Simulation summary

* L12 PtNi₃: DFT-PBE C12 165.2 GPa, C44 121.9 GPa, largest on-site spin moment 0.719 μB, ν (Hill average) 0.306, longitudinal sound velocity v_l (polycrystalline) 5.078 km/s, speed of sound (shear waves, polycrystal) 2.683 km/s
* Fe [Im-3m], started as Fmmm: DFT (LDA) C12 200.8 GPa, C44 150.5 GPa, largest on-site spin moment 1.970 μB, ΔE vs. BCC -1.38 meV/atom [measured: C12 = 141 GPa (α, single crystal), C44 = 112 GPa (α, single crystal, 293 K, ultrasonic), ordered moment = 2.2 μB (for Fe, polarized neutron diffraction)]
* face-centered cubic cobalt: DFT-PBE C12 164.8 GPa, C44 139.6 GPa, largest on-site spin moment 1.678 μB, ν (Hill average) 0.292, longitudinal sound velocity v_l (polycrystalline) 6.112 km/s, speed of sound (shear waves, polycrystal) 3.314 km/s [measured: C12 = 160 GPa (298 K), C44 = 92 GPa (298 K), Poisson's ratio = 0.337 (β (fcc), 298 K); Co (cubic close-packed (fcc), nanocrystalline, Fm-3m): ordered moment = 1.8 μB (film, 21.6 nm, for Co, 300 K, SQUID magnetometry); Co (hcp, P63/mmc): longitudinal speed of sound = 5730 m/s (293 K), transverse speed of sound = 3037 m/s, or 3.037 km/s (polycrystal)]
* nickel [Fm3̄m]: r2SCAN+rVV10 C12 179.4 GPa, C44 149.1 GPa, largest on-site spin moment 0.737 μB, ν (Hill average) 0.291, longitudinal sound velocity v_l (polycrystalline) 6.306 km/s, speed of sound (shear waves, polycrystal) 3.424 km/s [measured: C12 = 154.9 GPa (single crystal, 300 K), C44 = 124.7 GPa (fcc), ordered moment = 0.62 μB (for Ni, neutron scattering), Poisson's ratio = 0.31 (polycrystal, 295 K), longitudinal speed of sound = 6040 m/s (298 K), transverse speed of sound = 2990 m/s (polycrystal, unmagnetized)]
* L12 trinickel aluminide: DFT-PBEsol C12 169.7 GPa, C44 144.7 GPa, largest on-site spin moment 0.239 μB [measured: C12 = 149 GPa (L1_2, extrapolated to 0 K), C44 = 125 GPa (quoted from Yoo), ordered moment = 0.075 μB (cubic Cu3Au type (L1_2), for Ni, magnetisation)]
* TiCo₂Al [P4/mmm]: DFT-r2SCAN C12 87.58 GPa, C13 114.8 GPa, C33 284.1 GPa, C44 125.4 GPa, largest on-site spin moment 0.907 μB, ν (Hill average) 0.238 [measured: TiCo2Al (Fm-3m): ordered moment = 0.35 μB (for Co)]
* B2 HfCo [Pm3̄m]: DFT-PBE (remark: not the ground state) C12 120.0 GPa, C44 65.53 GPa, ν (Hill average) 0.324, longitudinal sound velocity v_l (polycrystalline) 4.474 km/s, speed of sound (shear waves, polycrystal) 2.284 km/s, Debye temperature (elastic) 303.4 K
* MnFe [Pm3̄m]: DFT-PBEsol C12 218.2 GPa, C44 172.2 GPa, largest on-site spin moment 1.622 μB, ν (Hill average) 0.310, longitudinal sound velocity v_l (polycrystalline) 6.870 km/s, speed of sound (shear waves, polycrystal) 3.608 km/s
* TiTaFe₂ [Fm3̄m]: DFT-PBEsol C12 166.4 GPa, C44 74.35 GPa, largest on-site spin moment 0.613 μB, ν (Hill average) 0.342, longitudinal sound velocity v_l (polycrystalline) 5.545 km/s, speed of sound (shear waves, polycrystal) 2.718 km/s
* RuCoAgAl [F4̄3m]: DFT-PBE C12 153.8 GPa, C44 81.78 GPa, largest on-site spin moment 1.371 μB, unscreened plasma energy averaged over polarisation directions 4.450 eV, ⟨ρλ⟩ (orientational average) 9.570 10⁻¹⁶ Ω m², ν (Hill average) 0.379
* γ′-Fe₄C: DFT-PBE C12 166.2 GPa, C44 28.78 GPa
* CoPtAl2 [P4/mmm]: DFT-PBEsol C12 181.6 GPa, C13 167.3 GPa, C33 262.3 GPa, C44 114.6 GPa, largest on-site spin moment 0.726 μB, unscreened plasma energy averaged over polarisation directions 5.888 eV